Simulation summary

monoclinic Ba3Si2As4 [C2/c] | r²SCAN+rVV10 | energy of formation -1.00 eV/atom
Sr3SiO [Pnma] | r2SCAN | shear modulus 36 GPa | Young's modulus 87 GPa
(011) orthorhombic Y2HfO5 surface [Cmcm] | r2SCAN | surface energy 1.13 J/m2
(12-32) rhombohedral Ho2Fe3Al surface [R-3m] | r2SCAN | surface energy 1.66 J/m2
triclinic Hg2Mo2O7 [P-1] | r2SCAN | density 7.05 g/cm³ | energy above competing phases -7 meV/atom | cohesive energy 4.55 eV/atom
(110) cubic IrSn2 surface [Fm-3m] | r2SCAN | work function 4.51 eV
ScAgGe [P-62m] | r2SCAN | energy of formation -0.60 eV/atom
half-Heusler TiNiSn [F-43m] | r2SCAN | density 7.27 g/cm³ | energy above competing phases -144 meV/atom | cohesive energy 4.78 eV/atom; vs observed: density = 7.14 g/cm³ (AgAsMg type, powder, X-ray density)
monoclinic In3AsP2 [Cc] | HSE06 | calculated least direct gap 1.07 eV
tetragonal Sr2TeF2 [I4/mmm] | an optimally tuned hybrid with spin-orbit coupling | calculated band gap 3.95 eV
monoclinic RuGe2 [C2/m] | r2SCAN | energy of formation -0.23 eV/atom
rhombohedral LaCeN2 [R-3m] | r2SCAN | volume 17.3 Å³/atom
(105) tetragonal BaCr2As2 surface [I4/mmm] | r2SCAN | surface energy 0.84 J/m2
triclinic Li2Mn3Si2O8 [P1], transition: Néel | HSE06 fit to orders | mean-field Néel temperature by the fit to orders in HSE06 185 K | Curie-Weiss temperature by the fit to orders in HSE06 -158 K | magnon bandwidth by the fit to orders in HSE06 23 meV
monoclinic CoAsP [P21/c] | r2SCAN | shear modulus 122 GPa | Young's modulus 292 GPa
osbornite (titanium(III) nitride) | linear response in r²SCAN | electron-phonon coupling λ in r2SCAN 0.75
CaTh3N4 [Cmmm], (201) surface | r²SCAN+rVV10 | work function 2.32 eV
(103) tetragonal MgCdSi2P4 surface [I-4] | r2SCAN | surface energy 0.99 J/m2
Hf3V2Ga6 [Pmmn], (011) surface | r2SCAN | work function 4.29 eV
tetragonal Tl2TeBr4 [I4/mmm] | r²SCAN+rVV10 | volume 34.6 Å³/atom
LaNiP [P63/mmc] | r2SCAN | energy of formation -1.26 eV/atom
cubic Gd3TlC [Pm-3m] | r2SCAN | volume 24.6 Å³/atom
triclinic CaAsP2 [P-1] | the RPA on formation and cohesion (on r²SCAN's orbitals) | cohesive energy by the RPA 3.43 eV per atom
orthorhombic LaPt2Si [Cmcm] | r2SCAN | energy of formation -1.23 eV/atom
α-MgH2 [P42/mnm] | r2SCAN | volume 10.0 Å³/atom; vs observed: volume = 10.27 Å³/atom (diffraction)
calcium metagermanate wollastonite [P-1] | r2SCAN | density 3.69 g/cm³ | energy above competing phases 12 meV/atom | cohesive energy 5.42 eV/atom; vs observed: density = 3.75 g/cm³ (wollastonite type)
Li2CuW2O8 [P-1] | r²SCAN+U | net moment 0.00 μB/atom
BaVSi2O7 [Cmcm] | r²SCAN+U | largest atomic moment 0.71 μB | magnetisation 0.00 T | lead of parallel spins over the best other order -2 meV per magnetic atom
tetragonal BaCu4VO(PO4)4 [P4212] | r²SCAN+U+rVV10 | net moment 0.00 μB/atom
monoclinic Cs2SiO2S [C2/m] | r²SCAN+rVV10 | density 3.84 g/cm³ | energy above competing phases 73 meV/atom | cohesive energy 4.68 eV/atom
NiVF6 [R-3] | r²SCAN+U | bulk modulus 31 GPa
tetragonal ScRhAu2 [P4/mmm] | r2SCAN | energy of formation -0.72 eV/atom